BiSF [P3m1, no. 156], free-standing 2D crystal, layer count 3 / HSE06+D3 / energy of cleavage 0.3 J/m²
ordered ScSe0.5S0.5 [R3m, no. 160], (11-20) surface plane, film 9.1 angstroms in thickness / r2SCAN meta-GGA / surface energy per unit area 1.2 J/m²
CsCr5S8 [C2/m, no. 12], Se(S) center (site 1 of 4), substitution level 1/16 / GGA-PBEsol (remark: not the ground state) / calculated gap between the highest occupied and lowest unoccupied levels 0.058 eV
BaCa [P4/nmm], (100) surface, 9.3 Å film / r2SCAN meta-GGA / mean nearest-neighbor separation 4.028 Å / extent of the slab's atomic coordinates along the surface normal 7.513 Å / minimum distance between any two atoms 3.916 Å
LaNiCu11 [P-1, no. 2] / r2SCAN meta-GGA / density of states N(E) averaged over approximately EF ± 0.4 eV 0.358 states/eV per atom
FeIr4Rh3 [C2/m], (010) surface, 5.4 Å film / GGA-PBEsol / E_vac − EF 5.0 eV
TiIrZn2 [F-43m], (110) surface, 12.9 Å film / HSE06 hybrid DFT (remark: doubtful: it includes the strain energy of another functional's geometry) / surface energy per unit area 1.6 J/m²
α-WO3 [P4/nmm, no. 129] / HSE06 hybrid DFT / cell volume per atom 14 Å3/atom; vs experiment: volume = 13.83 Å³/atom (diffraction)
Pb2Sn4S3Se3 [P-3m1], (10-10) surface, 7.2 Å film / r2SCAN+rVV10 / calculated band gap Eg 0.6 eV
LaNiAu2 [Cmcm, no. 63], (001) surface plane, film 11.2 angstroms in thickness / vdW-DF-C09 / density of states N(E) averaged over approximately EF ± 0.2 eV 0.460 states/eV per atom
PbBi2Te2Se2 [P2/m, no. 10] / r2SCAN meta-GGA / calculated band gap Eg 0.6 eV
Ba7Al13 [P-3m1, no. 164], K(Ba) center (site 2 of 4), substitution level 1/14 / HSE06 hybrid DFT (remark: doubtful: this method may have relaxed the cell to another structure than the given one) / energy of substitution 1.2 eV
SrY2F8 [C2, no. 5] / SevenNet-0 (machine-learned potential) / frequency of the lowest Γ-point optical mode (negative values denote imaginary frequencies) 73.73 1/cm
RuIrPd [P3m1], (11-20) surface, 5.4 Å film / GGA-PBEsol / density of states N(E) averaged over approximately EF ± 0.2 eV 1.366 states/eV per atom
Sn5S6 [C2/m, no. 12], (010) surface plane, film 11.2 angstroms in thickness / GGA-PBEsol / VBM depth below vacuum 4.9 eV
Ti3TaMo8 [Immm] / vdW-DF2 / density of states N(E) averaged over approximately EF ± 0.4 eV 0.880 states/eV per atom
fct CoPt, In(Pt) center, substitution level 1/16 / r2SCAN meta-GGA / lattice constant a 2.687 Å / c lattice constant 3.740 Å / average distance from the impurity site to the 12 nearest atoms 2.734 Å / lattice volume change on a per-atom basis 1.167 %
Sr2VN3 [C2/c, no. 15] / HISS+SOC / calculated minimum direct energy gap 3.027 eV
CoNi2Al4 [C2/m, no. 12] / r2SCAN meta-GGA / lattice constant a 6.928 Å / unit-cell edge length b 3.998 Å / c lattice constant 6.863 Å / D_calc 5.273 g/cm^3 / mean nearest-neighbor separation 2.423 Å / mean Co–neighbor distance (14 nearest neighbors) 2.603 Å
BaGeAs2O8 [C2/m], neutral As vacancy, 36-atom cell / GW (G₀W₀@r2SCAN) / calculated largest Eg near the Fermi energy 3.338 eV / calculated gap between the highest occupied and lowest unoccupied levels 3.338 eV
TaMo5 [P-3m1], (10-10) surface, 15.5 Å film / DFT-LDA (remark: doubtful) / density of states N(E) averaged over approximately EF ± 0.2 eV 0.705 states/eV per atom
ordered In0.5Ga0.5LuO3 [C2/m, no. 12] / GGA-PBEsol / bulk modulus B0 191 GPa
Hf2ZrTiTe8, sheet / GGA-PBEsol / E_vac − EF 4.8 eV
TaNbC [Pmc21, no. 26] / r2SCAN meta-GGA / ΔHf -0.7 eV per atom
ordered Hf0.8Zr0.2SeTe [P3m1, no. 156], v(Se)^{×} center (site 3 of 5), 45-atom cell, chemical potentials of the pure elements / PET-OMAD-S (machine-learned potential) (remark: doubtful: it includes the strain energy of another functional's geometry) / formation enthalpy 3.0 eV
CaLa4Au5, slab cut parallel to the (110) plane, film thickness ~10 Å, {110}-oriented with respect to the parent cubic axes, Sr in place of the outermost Ca / r2SCAN meta-GGA / calculated band gap Eg 0.0 eV
LiLa2FeO6 [R-3], Hf substituting for La, 1 in 8 / HSE06 hybrid DFT (remark: not the ground state; doubtful) / calculated largest Eg near the Fermi energy 2.070 eV
MgGa2Te4 [I-42m, no. 121], (101) surface plane, film 16.1 angstroms in thickness / r2SCAN meta-GGA / CBM depth below vacuum 4.3 eV
Ti2ZnSb3 [P-4m2], Cd substituting for Zn, 1 in 4 / r2SCAN meta-GGA / density of states N(E) averaged over approximately EF ± 0.4 eV 0.614 states/eV per atom
CaPdCuZn [R3m, no. 160], (11-20) surface plane, film 8.5 angstroms in thickness / HSE06 hybrid DFT / calculated band gap Eg 0.0 eV
AgZn4 [C2/m, no. 12], (001) surface plane, film 16.5 angstroms in thickness / vdW-DF3-opt2 (remark: doubtful: it includes the strain energy of another functional's geometry) / surface energy per unit area 0.9 J/m²
Rb2AlInAs2O [P1, no. 1] / HSE06 hybrid DFT / cell volume per atom 26 Å3/atom